Formula & Space group & System & Functional & Result & lab value \\
\hline
monoclinic CsZnAsO$_4$ & P2$_1$/c & - & HSE06 & theoretical minimum direct band gap 5.19 eV; theoretical fundamental gap including spin–orbit effects 5.12 eV & - \\
tetragonal Fe$_3$Pd & P4/nmm & - & r2SCAN & ρ 8.87 g/cm³; ΔE vs. competing phases 25 meV per atom; E$_{coh}$ 4.57 eV/atom; DOS(E$_F$) 0.69 per eV per atom & - \\
WO3 & P4/nmm & - & HSE06 & V/N 13.9 Å³ per atom & volume = 13.83 Å³/atom (diffraction) \\
tetragonal RbMgAs & P4/nmm & - & HSE06 & theoretical energy band gap 1.78 eV & - \\
hexagonal MnCr$_2$N$_3$ & P6$_3$22 & - & r2SCAN & G 151 GPa; modulus of elasticity in tension 376 GPa & - \\
cubic SrTiO$_3$ & Pm-3m & - & r2SCAN & formation energy -3.45 eV/atom & formation enthalpy = -400.9 kcal/mol (298 K) \\
tetragonal CuMgHgInTe$_4$ & I-4 & interstitial hydrogen atom (H$_{i}$) & the study of a defect (r2SCAN, against HSE06's band edges) & defect formation energy for a midgap Fermi level, minimized over the allowed atomic chemical potentials 1.59 eV & - \\
orthorhombic K$_3$BiSe$_4$ & Pnma & - & r2SCAN & net magnetization 0.00 μ_B/atom & - \\
monoclinic ZnSiO$_2$(OH)$_2$ & Pc & - & r2SCAN+D4 & net magnetization 0.00 μ_B/atom & - \\
monoclinic HfTi$_2$N$_3$ & C2/m & interstitial hydrogen atom (H$_{i}$) & r2SCAN & binding energy for single-H insertion -1.97 eV; relaxation volume of one H interstitial 3.3 Å3; change in total magnetization of the cell upon insertion of one H atom 0.00 Bohr magnetons & - \\
4H-GaSb & P6$_3$mc & (11-20) facet & r2SCAN & E$_{surf}$ 0.52 J/m² & - \\
CuTcO4 & Fd-3m & (211) surface & r2SCAN+U+rVV10 & E$_{surf}$ 0.42 J/m² & - \\
perovskite SrIrO$_3$ & Pnma & - & r2SCAN & ρ 8.85 g/cm³; ΔE vs. competing phases 50 meV per atom; E$_{coh}$ 5.28 eV/atom; DOS(E$_F$) 0.40 per eV per atom & - \\
Ni3B & Pnma & (210) surface, no spin & r2SCAN & E$_{surf}$ 2.82 J/m² & - \\
Nb16CuGe4C8Se8 & R3m & - & r2SCAN & V/N 16.3 Å³ per atom & - \\
rhombohedral NaSnP & R3m & - & r2SCAN+rVV10 & bulk modulus K 34 GPa & - \\